With r2SCAN meta-GGA, we obtain for Zr7Mo5C12 [P-62m] an energy of formation of -0.61 eV per atom.

Calculations on MgV2O3 [#71] with HSE06 hybrid DFT yield an energy of formation of -2.59 eV per atom.

With rev-vdW-DF2, we obtain for BaSrPt [#166] an energy of formation of -0.66 eV per atom.

With r2SCAN meta-GGA, we obtain for HfTi2Sn2C2 [#166] an energy of formation of -0.70 eV per atom.

With r2SCAN meta-GGA, we obtain for Ta5Ni35CuIn5Te4 [Amm2] an energy of formation of -0.19 eV per atom.

With r2SCAN meta-GGA, we obtain for LaAu2Cd8In [#141] an energy of formation of -0.29 eV per atom.

With HSE06 hybrid DFT, we obtain for monoclinic zirconium(IV) molybdate [#15] an energy of formation of -2.35 eV per atom.

Calculations on MgBe2Te2Se [#156] with r2SCAN+rVV10 yield an energy of formation of -0.77 eV per atom.

Calculations on Zr36ReAl17C18 [#38] with r2SCAN meta-GGA yield an energy of formation of -0.72 eV per atom.

With r2SCAN meta-GGA, we obtain for KNaNbSbO6 [#146] an energy of formation of -2.24 eV per atom.

Calculations on V2W8Mo2O35 [#2] with r2SCAN+rVV10 yield an energy of formation of -2.30 eV per atom.

Calculations on AsSe2 [#5] with optB86b-vdW yield an energy of formation of -0.08 eV per atom.

Calculations on Ag23PbHgO4(PO4)7 [P1] with r2SCANh yield an energy of formation of -1.14 eV per atom.

Calculations on LiGdHg14Be4Se20 [#1] with r2SCAN+rVV10 yield an energy of formation of -0.49 eV per atom.

Calculations on Ni8Zn3Ga3Sn10 [P2] with r2SCAN meta-GGA yield an energy of formation of -0.10 eV per atom.

With r2SCAN+rVV10, we obtain for Sr3MgHfN4 [Pnna] an energy of formation of -1.18 eV per atom.

Calculations on Rh5AgSn2 [#141] with r2SCAN meta-GGA yield an energy of formation of -0.23 eV per atom.

Calculations on Li4CdIn4Se5S4 [#2] with r2SCAN+rVV10 yield an energy of formation of -0.98 eV per atom.

With r2SCAN meta-GGA, we obtain for tungsten aluminium boride MAB phase an energy of formation of -0.33 eV per atom.

With r2SCAN meta-GGA, we obtain for GeWO4 [Cc] an energy of formation of -1.94 eV per atom.

Calculations on sapphire (aluminum(III) oxide) with r2SCAN meta-GGA yield an energy of formation of -3.31 eV per atom. In experiments on Al2O3 (R-3c), the formation enthalpy is -1675.7 kJ/mol (corundum, single crystal, 298.15 K, combustion calorimetry).

With r2SCAN meta-GGA, we obtain for Li7CuCl8 [Fm-3m] an energy of formation of -1.86 eV per atom.

With r2SCAN meta-GGA, we obtain for Sr3(BO3)2 [R-3c] an energy of formation of -3.10 eV per atom.

Calculations on In8As6Te3 [P31m] with r2SCAN+rVV10 yield an energy of formation of -0.35 eV per atom.

Calculations on Be3SeS2 [Pmc21] with HSE06 hybrid DFT yield an energy of formation of -1.09 eV per atom.

Calculations on VW11O33 [#1] with r2SCAN meta-GGA yield an energy of formation of -2.31 eV per atom.

Calculations on germanium disulphide [#122] with r2SCAN meta-GGA yield an energy of formation of -0.39 eV per atom. In experiments on GeS2 (P21/c), the formation enthalpy is -0.431 eV per atom (at 298 K, by fluorine bomb calorimetry).

Calculations on CaRh3Be2 [P6/mmm] with r2SCAN meta-GGA yield an energy of formation of -0.51 eV per atom.

Calculations on Mg6Rh5Au [#65] with r2SCAN meta-GGA yield an energy of formation of -0.52 eV per atom.

Calculations on CuV3N2 [#187] with r2SCAN meta-GGA yield an energy of formation of -0.75 eV per atom.

Calculations on P20S3 [#7] with r2SCAN+rVV10 yield an energy of formation of -0.01 eV per atom.

With r2SCAN meta-GGA, we obtain for Ir2SnSb4Te [#58] an energy of formation of -0.42 eV per atom.